Computed values

With r2SCAN+SOC, we obtain for the K2TeBr4I2(001) surface [C2/m] (19.3 Å film) (remark: doubtful: it includes the strain energy of another functional's geometry) a surface formation energy of 0.06 J/m². Calculations on a Hg-for-In substitution (Hg_In) in intermetallic La2InBi5 [Cmmm] (1 in 4) with r2SCAN yield an a of 9.660 Å, a unit cell dimension b of 10.02 Å, a unit-cell edge length c of 5.082 Å, a doped-site bond distance d_avg, averaged over the 12 nearest neighbours of 3.516 Å and a change in average atomic volume of -0.239 %. With HSE06, we obtain for Pd10ZnAg [C2/m] an E_f of -0.18 eV/atom. With HSE06, we obtain for a Ta-for-Zn substitution (Ta_Zn) in ZnTe (zinc telluride) [P6_422] (1 in 12) a substitution energy of 2.31 eV. Calculations on V2Sn3Se10 (vanadium tin selenide) [C2/m] with PET-OMat-S (machine-learned potential) (remark: doubtful: it includes the strain energy of another functional's geometry) yield an E_f of -0.40 eV/atom. With AM05, we obtain for the (100) surface of PbSn4S5 [I4] (18.3 Å film) (remark: doubtful: it includes the strain energy of another functional's geometry) a surface formation energy of 0.29 J/m². With r2SCAN, we obtain for a Ge-for-Al substitution (Ge_Al) (next to 7 Al, 3 Ir and 1 V) in intermetallic VIr2Al8 [Immm] (1 in 32) an a of 3.974 Å, a unit cell dimension b of 7.444 Å, a unit-cell edge length c of 11.11 Å, a doped-site bond distance d_avg, averaged over the 11 nearest neighbours of 2.741 Å and a change in average atomic volume of 0.015 %. With PBEsol, we obtain for a neutral missing Ni atom (v_Ni) (site 1 of 3) in Ni3Si (nickel silicide) [I4/mmm] (32-atom cell, Ni-rich) a ΔE_f of 1.52 eV. Calculations on a sheet of GeTe [R-3m] (2 layers) with MS1 yield a calculated band gap E_g of 0.19 eV. Experimentally, bulk GeTe (amorphous) has an optical gap of 0.7 eV (298 K, Tauc gap). Calculations on Mg2Zn4Se4TeS [Cm] with PBEsol yield an E_f of -0.79 eV/atom. Calculations on a neutral Mg-on-Zn antisite (Mg_Zn) (site 1 of 2) in MgCdZn4O6 (magnesium cadmium zinc oxide) [P3] (36-atom cell, from the pure elements) with r2SCAN yield a ΔE_f of -2.47 eV. Calculations on Zr8C2SO [C2/m] with PBEsol yield a mean atomic volume of 17.2 Å³ per atom. With PBEsol, we obtain for a Br-for-O substitution (Br_O) (4-fold site) in BaSiP2O8 [C2/m] (1 in 24) (remark: doubtful: two programs disagree under PBEsol) a substitution energy of 4.96 eV. With PBEsol, we obtain for the intermetallic Ti5Ga3(101) surface [I4/mcm] (11.1 Å film) a WF of 3.94 eV. With HSE06, we obtain for the intermetallic Ni2AuIn4(10-11) surface [R-3m] (3.6 Å film) (remark: doubtful) a D(E) averaged from about 0.2 eV below to about 0.2 eV above E_F of 0.404 states/eV per atom. Calculations on a neutral missing Cu atom (v_Cu) (site 3 of 3) in intermetallic AgCu2 [C2/m] (36-atom cell) with r2SCAN yield a D(E) averaged from about 0.4 eV below to about 0.4 eV above E_F of 0.296 states/eV per atom. With PBEsol, we obtain for the intermetallic MgAuAg3(010) surface [Cmcm] (10.4 Å film) a surface formation energy of 1.15 J/m². Calculations on HfTiN2 (hafnium titanium nitride) [Pmmn] with PBEsol yield a mean atomic volume of 10.4 Å³ per atom. Calculations on LaRhSn3 [I4mm] with PET-MAD-S 1.6 (machine-learned potential) yield a compression modulus of 72 GPa. With rMS-RPBEl, we obtain for the intermetallic TaNbMo2(110) surface [P4/mmm] (4.5 Å film) a D(E) averaged from about 0.2 eV below to about 0.2 eV above E_F of 1.391 states/eV per atom. Calculations on CaAgAuSiS4 [C2] with mBJ yield a harmonic mean of the directional hole effective masses of 0.528 m_0 and a median of the energy distribution of optical transitions of 6.677 eV. Calculations on the (001) surface of Hf2Ti2N3 [C2/m] (10.1 Å film) with optB88-vdW (remark: doubtful: it includes the strain energy of another functional's geometry) yield a surface formation energy of 2.34 J/m². Calculations on a 2D slab of Hf2S3Se [Pm] (2 layers) with rVV10 yield an EA of 5.25 eV. Calculations on Ni with MEAM (force field) yield a mean atomic volume of 10.9 Å³ per atom. Measurements on Ni (Fm-3m) find a volume of 10.94 Å³/atom (293 K, diffraction). Calculations on Nb2CrFe3 [P63/mmc] with r2SCAN (remark: doubtful) yield a compression modulus of 157 GPa. With HSE06, we obtain for substitutional vanadium (14-fold site) in Cr [Pm-3n] (1 in 32) a D(E) averaged from about 0.4 eV below to about 0.4 eV above E_F of 0.411 states/eV per atom. Calculations on a neutral missing Br atom (v_Br) (3-fold site) in SrClBr [Pm] (24-atom cell) with r2SCAN yield a net spin magnetisation per cell of 0.999 Bohr magnetons and a max. atomic spin moment m_s of 0.043 Bohr magnetons. Calculations on a neutral Mg-on-Ni antisite (Mg_Ni) in intermetallic MgNi4Al8 [C2/m] (26-atom cell) with MGGAC yield a D(E) averaged from about 0.4 eV below to about 0.4 eV above E_F of 0.277 states/eV per atom. Calculations on a neutral N interstitial in Pd3Ag [Cmmm] (32-atom cell, Ag-rich) with PBEsol yield a ΔE_f of 1.18 eV. Calculations on the intermetallic TiTa2(110) surface [I4/mmm] (13.9 Å film) with PBEsol yield a calculated band gap E_g of 0.00 eV. With HSE12, we obtain for the Sr2GaSbP(010) surface [P2_1/m] (8.8 Å film) (remark: doubtful: this k-mesh is coarse for a metal) an EA of 2.91 eV. With PET-MAD-S 1.6 (machine-learned potential), we obtain for the (110) surface of V2MoSi (vanadium molybdenum silicide) [Ama2] (7.7 Å film) a surface formation energy of 2.85 J/m².